| compound | symmetry | case | functional | remark | result | experimental value |
|---|---|---|---|---|---|---|
| Y₂Al₃BN₆ | P3m1 | - | RPBE | - | electron effective mass 0.26 m₀ | - |
| Al₄AsSb₃ | P3m1 | - | GGA-PBEsol | doubtful: it includes the strain energy of another functional's geometry | ΔHf -0.2 eV atom⁻¹ | - |
| Th₂BiN₂ | I4/mmm | at 4 GPa | GGA-PBEsol | - | mean atomic volume 21 Å³ per atom | Th2BiN2 (I4/mmm) at ambient pressure: volume 22.62 Å³/atom (diffraction) |
| Cs₂TiF₆ | P-3m1 | +2.4% uniaxial strain along [1-100] | PET-OMat-S+D3(BJ) (machine-learned potential) | - | mean atomic volume 19 Å³ per atom | unstrained Cs2TiF6 (P-3m1): volume 18.59 Å³/atom (295 K, diffraction) |
| MnSnO3 | R3c | - | r²SCAN | doubtful: it includes the strain energy of another functional's geometry | ΔHf -1.9 eV atom⁻¹ | - |
| ZrTi2PdSi4 | Pm | - | PET-MAD-S 1.6 (machine-learned potential) | - | mean atomic volume 16 Å³ per atom | - |
| Bi₂CdS₄ | I-42d | at 6 GPa | GGA-PBE | - | ρ_calc 7.483 g/cm³; average nearest-neighbor distance ⟨dNN⟩ 2.677 Å; shortest bond length from Cd to its first coordination sphere 2.646 Å; first-shell Cd bond distance (max.) 2.646 Å; relative volume variation -22.76 % | - |
| Ta₂O₅ | I4/mmm | - | GGA-PBE | - | ΔHf -2.7 eV atom⁻¹ | Ta2O5 (phase not stated): formation enthalpy -2090 kJ/mol (298 K) |
| Al₂TeSe | P-6m2 | +3% shear strain between [11-20] and [0001] | PBEsol+D3 | doubtful: it includes the strain energy of another functional's geometry | energy difference ΔE with respect to the unstrained lattice 0.771 meV per atom | - |
| WMo₃S₈ | Imm2 | - | PBE+D3(BJ) | - | lattice parameter along the a axis 3.150 Å; b-axis length 24.16 Å; unit cell dimension c 5.456 Å; ρ_calc 5.823 g/cm³; average nearest-neighbor distance ⟨dNN⟩ 2.400 Å; shortest bond length from S to its first coordination sphere 2.399 Å | - |
| CSi₅ | P31m | - | GGA-PBE | - | lowest zone-center optical phonon frequency (negative if imaginary) 119.3 1/cm | - |
| HfTe₂ | - | sheet | WC | - | electronic DOS in a window of about ±0.2 eV centered on the Fermi energy 0.250 states/eV per atom | - |
| MoRu₂ | Fd-3m | - | rSCAN | - | calculated energy band gap 0.0 eV | - |
| Zr₄HfSe₁₀ | Immm | - | LDA | doubtful: it includes the strain energy of another functional's geometry | ΔHf -1.1 eV atom⁻¹ | - |
| MnO | I-4m2 | +1.5% biaxial strain in the (001) plane, other dimensions held | LDA | - | net magnetization 0.0 μB per atom | - |
| GeSi₃ | P2/m | +0.8% biaxial strain in the (001) plane | HSE06@PBE | doubtful: a single step from semilocal orbitals may not be sound here | calculated energy band gap 0.8 eV | - |
| HfTiS₂Se₂ | - | sheet, -0.8% biaxial strain in its plane | GGA-PBEsol | - | work function 5.5 eV | - |
| Ga4TeSe2S | Cm | +2.4% biaxial strain in the (001) plane | LDA | doubtful: the gap is so narrow that the bands may be inverted | electron effective mass 0.17 m₀ | - |
| HfZrSi₂O₈ | I-4m2 | +1% uniaxial strain along [001] | GGA-PBE | - | strain averaged over the two transverse directions -0.309 % | - |
| PbSnCSe | R3m | - | rev-vdW-DF2 | - | ΔHf 0.6 eV atom⁻¹ | - |
| PbTi₂SnO₆ | P4mm | - | GGA-PBEsol | - | mean atomic volume 13 Å³ per atom | - |
| TlIn₃SbBi₃ | Amm2 | +1.5% biaxial strain in the (001) plane | r²SCAN | - | energy difference ΔE with respect to the unstrained lattice 1.603 meV per atom; average in-plane stress (tensile positive) 0.677 GPa | - |
| ZrSi | Cmmm | on the lattice of TiSi | PET-MAD-S 1.6 (machine-learned potential) | - | K0 230 GPa | - |
| BaSiN₂ | P3m1 | - | WC | - | calculated energy band gap 0.0 eV | BaSiN2 (Cmce): band gap 4.1 eV (powder, diffuse reflectance) |
| ScTaInAs | Pmmn | - | r²SCAN | - | mean atomic volume 21 Å³ per atom | - |
| In₂Al₅P₂Sb₅ | Cm | - | PET-OMat-S (machine-learned potential) | - | isotropic shear modulus μ (Hill approximation) 27.87 GPa; isotropic Young's modulus in the Voigt–Reuss–Hill (VRH) scheme 70.58 GPa | - |
| Mo₃Fe₃GaGe | Pm | - | GGA-PBEsol | - | electronic DOS in a window of about ±0.2 eV centered on the Fermi energy 0.733 states/eV per atom; degree of spin polarisation around EF -1.92 %; largest local spin magnetic moment μ_spin 2.204 μB | - |
| InAlSb₂ | Cm | +1% biaxial strain in the (100) plane | GGA-PBE | - | first-shell In bond distance (max.) 3.882 Å; out-of-plane strain ε⊥ for the (100) orientation -0.926 % | - |
| demicheleite-(I) (BiSI) | Pnma | -3% uniaxial strain along [100] | PET-OMAD-S+D3(BJ) (machine-learned potential) | - | mean atomic volume 27 Å³ per atom | unstrained BiSI (Pnma): volume 29.62 Å³/atom (diffraction) |
| WReSSe₃ | - | sheet, +1.5% biaxial strain in its plane | GGA-PBEsol | doubtful | work function 4.2 eV | - |
| PtCoAl | P3m1 | - | PET-OMat-S (machine-learned potential) | - | ΔHf -0.3 eV atom⁻¹ | - |
| WMo₂N₃ | P-6m2 | - | SCAN | - | electronic DOS in a window of about ±0.4 eV centered on the Fermi energy 0.446 states/eV per atom | - |